Calculations on awaruite (Ni₃Fe) with PBE yield a C12 of 157.0 GPa, a C44 of 132.3 GPa, a largest local spin magnetic moment μ_spin of 2.885 Bohr magnetons, a Poisson's ratio (Voigt–Reuss–Hill average) of 0.288, a longitudinal sound speed in the polycrystalline material of 6.173 km/s and an isotropic aggregate V_S of 3.366 km/s. Measurements on it find a C12 of 148 GPa (298 K), a C44 of 124 GPa (298 K) and an ordered moment of 2.97 μB (Cu3Au type, for Fe, ordered, neutron diffraction).
With rVV10, we obtain for WMo₃O₁₂ (Pm, No. 6) (+2.4% (001) biaxial strain, out-of-plane dimension fixed) a calculated minimum vertical band gap of 2.560 eV.
Calculations on RuMoN2 (R-3m) (at 6 GPa) with PET-OMat-S (machine-learned potential) yield a V/N of 10 Å³/atom.
With PBE, we obtain for In3Ga2N2As3 (R3m) a D(E) averaged from about 0.2 eV below to about 0.2 eV above E_F of 0.164 states/eV per atom.
With PBE, we obtain for Cu7Al (P2/m) a unit-cell parameter a of 4.446 Å, a b of 2.627 Å, a c of 8.600 Å, a mass density of 7.943 g/cm^3, an average nearest-neighbor distance of 2.574 Å and a conventional unit cell angle β of 100.9 degrees.
With LDA, we obtain for KSnH3 (Pm-3m) a calculated electronic band gap of 0.0 eV.
With RPBE, we obtain for YSc₂Ga₂N₅ (R3̄m, No. 166) (remark: doubtful: it includes the strain energy of another functional's geometry) a formation energy from the elements of -0.8 eV/atom.
Calculations on In₂Sb₂AlP₅ (Cm, No. 8) with PET-OMat-S (machine-learned potential) (remark: doubtful; without LO-TO splitting) yield an ω_max(Γ) of 365 cm^-1.
Calculations on MnCo₃Ni (R3m, No. 160) with r2SCAN yield a mass density of 8.434 g/cm^3, an average nearest-neighbor distance of 2.483 Å, a unit-cell parameter a of 2.560 Å, a c of 30.23 Å and an average distance from the Mn site to its 12 nearest neighbors of 2.546 Å.
Calculations on Ba₃ZrTiSnO₉ (Amm2, No. 38) with MACE-MPA-0 (machine-learned potential) yield a V/N of 14 Å³/atom.
Calculations on Fe4Co3Ni (Cmmm) (+1.5% uniaxial strain along [010]) with PBE yield a net spin moment of 2.1 Bohr magnetons per atom.
With rev-vdW-DF2, we obtain for CrMnP₂S₆ (C2, No. 5) a largest local spin magnetic moment μ_spin of 3.934 Bohr magnetons.
With r2SCAN, we obtain for Ta2MoCo9 (R3m) (remark: doubtful: it includes the strain energy of another functional's geometry) a formation energy from the elements of 0.0 eV/atom.
Calculations on InGa3Se3S (P3m1) (+1.5% uniaxial strain along [0001], other dimensions held) with PBE+D3(BJ) yield a m_h* (harmonic average over directions) of 0.268 m0.
Calculations on TiYAl₂O₆ (P4/mmm, No. 123) (at p = 20 GPa) with PBEsol yield a net spin moment of 0.1 Bohr magnetons per atom.
Calculations on rhombohedral LaFeO3 (R-3c) with PBE yield a largest local spin magnetic moment μ_spin of 3.625 Bohr magnetons. In the lab, LaFeO3 (orthorhombic perovskite, Pnma) shows an ordered moment of 4.6 μB (for Fe).